Computed values

Calculations on AlGaAu [F-43m, No. 216] with SevenNet-0 (machine-learned potential) yield an E_form of -0.3 eV atom⁻¹.

Calculations on Cu7Ni [Cmmm, No. 65] with TPSS (remark: doubtful: it includes the strain energy of another functional's geometry) yield an E_form of 0.0 eV atom⁻¹.

With DFT (PBEsol), we obtain for Cr4BiLiO8 [I-4m2, No. 119] (+3.6% uniaxial strain along [100]) a maximum site-projected spin moment of 2.693 Bohr magnetons, an E_strain of 4.242 meV/atom and an axial stress under uniaxial loading (tensile positive) of 3.468 GPa.

With PBE+D4, we obtain for chalcopyrite MgSiN2 a total energy with respect to the Pna21 structure of 26.92 meV/atom.

Calculations on TaPb2ScO6 [Pmm2, No. 25] with hybrid DFT (HSE06) yield a calculated band gap of 3.5 eV.

Calculations on Al2GaBN4 [Fmm2, No. 42] with DFT (PBEsol) (remark: doubtful: it includes the strain energy of another functional's geometry) yield an E_form of -1.0 eV atom⁻¹.

Calculations on Al5Sc3N8 [Pm, No. 6] with DFT (PBEsol) yield an E_form of -1.5 eV atom⁻¹.

With PBE+D3(BJ), we obtain for AlBN2 [P-6m2, No. 187] (at 4.5 GPa) (remark: without LO-TO splitting) a maximum zone-center phonon frequency (no LO-TO splitting) of 1258 cm⁻¹.

With revTPSS, we obtain for Fe2Mn3LiO8 [R3m, No. 160] (at 6 GPa) a net magnetization of 0.9 μ_B/atom.

With MACE-MPA-0 (machine-learned potential), we obtain for Al2LuLaO6 [I-42m, No. 121] (+3% biaxial strain in the (001) plane, other dimensions held) an E_strain of 22.40 meV/atom and a mean biaxial stress (tension positive) of 10.45 GPa.

Measurements on GaN (P63mc) find a transverse speed of sound of 4.444 km/s (single crystal, average of measured single-crystal elastic constants). Measurements on GaN (wurtzite, P63mc) find a Debye temperature of 600 K. With AM05, we obtain for GaN [P6_3/mmc, No. 194] a polycrystalline shear wave velocity of 3.795 km s⁻¹ and a Debye characteristic temperature from elastic data of 561.6 K.

In the lab, Ge (Fd-3m) shows a shear modulus of 56.4 GPa (isotropic-solid value), a Young's modulus of 130.3 GPa (298 K, quasi-isotropic), a C11 of 128.9 GPa (single crystal, 300 K), a C12 of 48.3 GPa (single crystal, 298 K), a C44 of 66.7 GPa (diamond, 298 K) and a Poisson's ratio of 0.278 (cubic). With DFT (LDA), we obtain for Ge a G_Hill of 50.03 GPa, a Young's modulus E in the Hill approximation of 121.6 GPa, an elastic stiffness coefficient c11 of 120.7 GPa, an elastic stiffness coefficient c12 of 46.52 GPa, an elastic stiffness coefficient c44 of 61.13 GPa and a Poisson's ratio (Hill) of 0.215.

Calculations on MoHf3N2 [Cc, No. 9] with DFT (PBE) yield an average nearest-neighbor distance at the 3-coordinate Mo site of 2.184 Å.

With DFT (PBEsol), we obtain for PbHgMn4 [P-6m2, No. 187] (-2.4% biaxial strain in the (10-10) plane) a net magnetization of 0.1 μ_B/atom.

Calculations on Mg4CdO5 [Cm, No. 8] with DFT (PBE) (remark: doubtful) yield a hole effective mass (harmonic mean over directions) of 2.181 m₀.

With RPBE, we obtain for Cd6HfCa [P4/mmm, No. 123] (+1.6% uniaxial strain along [100]) a calculated band gap of 0.0 eV.

With GW (G0W0@PBE), we obtain for Al2PSb [P-4m2, No. 115] (+1.2% uniaxial strain along [100]) a calculated minimum direct band gap of 1.170 eV.

Calculations on Ti2SiGe [Pmmm, No. 47] with DFT (r2SCAN) yield an E_form of -0.5 eV atom⁻¹.

With DFT (PBE), we obtain for Ti3HfO8 [Cm, No. 8] (-0.5% biaxial strain in the (100) plane) (remark: doubtful) a hole effective mass (harmonic mean over directions) of 6.512 m₀.

Calculations on TiHfSn2O6 [I4mm, No. 107] (on the lattice of Ge2HfTiO6) with MACE-MPA-0 (machine-learned potential) (remark: without LO-TO splitting) yield a maximum zone-center phonon frequency (no LO-TO splitting) of 781 cm⁻¹.

With DFT (r2SCAN), we obtain for Al2Cd3Si3C2 [P-6m2, No. 187] (at 3 GPa) a lattice parameter along the a axis of 3.660 Å, a lattice parameter c of 14.94 Å, a density of 4.787 g/cm³, an average nearest-neighbor distance of 2.175 Å and an average distance from the Si site to its first coordination shell of 2.017 Å.

Calculations on alpha-Bi2SeO5 with r²SCAN+D3(BJ) yield a calculated band gap of 3.3 eV.

With PBE+D3(BJ), we obtain for SnPtS4 [P2/m] a bulk elastic modulus of 45 GPa.

Calculations on SnTiPb2O6 [P4/mmm, No. 123] with r²SCAN+rVV10 (remark: doubtful: it includes the strain energy of another functional's geometry) yield an E_form of -2.2 eV atom⁻¹.